r2SCAN+rVV10 run on ordered Rb3AuBr0.5Cl1.5 (#12) finished: hole mass along the b-axis = 1.4 m₀, m*_h (18° off [101]) = 49 m₀
r²SCAN run on BaLa2TiN4 (Cmcm) finished: hole eff. mass (a direction) = 1.4 m₀, m_h* along c = 5.9 m₀, hole mass along the b-axis = 20 m₀
r2SCAN+rVV10 run on Cs2FeCrS4 (#70) finished: hole eff. mass (a direction) = 1.2 m₀
r²SCAN run on BiTiSbO6 (P-31c) finished: effective mass of holes in the a–b plane = 0.70 m₀, m_h* along c = 0.53 m₀
r2SCAN+rVV10 run on NaCa2AcS4 (#10) finished: m*_h (12° off [101]) = 0.71 m₀, m*_h (11° off [10−1]) = 2.0 m₀, hole mass along the b-axis = 3.3 m₀
r²SCAN run on K2Cr2NpS6 (#12) finished: hole mass along the b-axis = 4.5 m₀, hole eff. mass (a direction) = 8.3 m₀
r2SCAN+U run on MnGaF5 (Immm) finished: m_h* along c = 2.7 m₀, hole mass along the b-axis = 6.6 m₀, hole eff. mass (a direction) = 17 m₀
r²SCAN run on ordered Sr0.25Ca0.75CO3 (#155) finished: effective mass of holes in the a–b plane = 4.2 m₀, m_h* along c = 7.8 m₀
r2SCAN+rVV10 run on KIrHCl6 (#1) finished: hole mass 17° off the a-axis = 2.3 m₀, m*_h (16° off [110]) = 3.4 m₀, hole effective mass at 5° from the normal to the ab plane = 12 m₀
r²SCAN run on RbNaHgF6 (#149) finished: effective mass of holes in the a–b plane = 37 m₀, m_h* along c = 28 m₀
r²SCAN run on Na2ZrPoO6 (#148) finished: effective mass of holes in the a–b plane = 4.7 m₀, m_h* along c = 2.4 m₀
r²SCAN run on Na2Ni3Se4 (#69) finished: hole mass along the b-axis = 0.77 m₀, hole eff. mass (a direction) = 2.1 m₀, m_h* along c = 2.2 m₀
r²SCAN run on EuRuO4 (#60) finished: hole eff. mass (a direction) = 7.2 m₀, hole mass along the b-axis = 7.2 m₀, m_h* along c = 7.5 m₀
r²SCAN run on NaSbO2 (C2/c) finished: hole eff. mass (4° from c) = 0.62 m₀, hole mass along the b-axis = 2.6 m₀, m* of holes at 4° from the normal to (100) = 3.1 m₀
r2SCAN+rVV10 run on RbMgBr3 (#194) finished: effective mass of holes in the a–b plane = 1.2 m₀, m_h* along c = 2.1 m₀
r2SCAN+U+rVV10 run on RbCoIrCl6 (#5) finished: hole mass 5° off the a-axis = 4.4 m₀, hole mass along the b-axis = 6.4 m₀, hole effective mass at 5° from the normal to the ab plane = 11 m₀
r2SCAN+rVV10 run on H5IO6 (#14) finished: m*_h (∥ [101]) = 9.5 m₀, hole mass along the b-axis = 13 m₀, m*_h (7° off [10−1]) = 23 m₀
r2SCAN+U run on CoFeSbO6 (#163) finished: effective mass of holes in the a–b plane = 3.4 m₀, m_h* along c = 1.5 m₀
r2SCAN+rVV10 run on Tl2CdSiTe4 (#121) finished: effective mass of holes in the a–b plane = 0.37 m₀, m_h* along c = 2.9 m₀
r²SCAN run on BaMgF4 (Cmcm) finished: hole eff. mass (a direction) = 4.1 m₀, m_h* along c = 14 m₀, hole mass along the b-axis = 19 m₀
r2SCAN+U run on MgMn4Ta4Nb4O24 (#3) finished: hole eff. mass (a direction) = 1.6 m₀
r²SCAN run on BaBi2Nb2O9 (#36) finished: hole mass along the b-axis = 2.7 m₀, m_h* along c = 2.9 m₀, hole eff. mass (a direction) = 16 m₀
r²SCAN run on LiLa2ScS5 (#36) finished: hole mass along the b-axis = 1.1 m₀, hole eff. mass (a direction) = 1.5 m₀, m_h* along c = 1.5 m₀
r2SCAN+rVV10 run on Bi2Te3 (#164) finished: effective mass of holes in the a–b plane = 0.34 m₀, m_h* along c = 0.60 m₀ [experiment: Bi2Te3 (R-3m): hole mass = 0.2 m_e (300 K); Bi2Te3 (rhombohedral, quintuple-layer structure, R-3m): hole mass = 0.08 m_e (in the basal plane, cyclotron resonance)]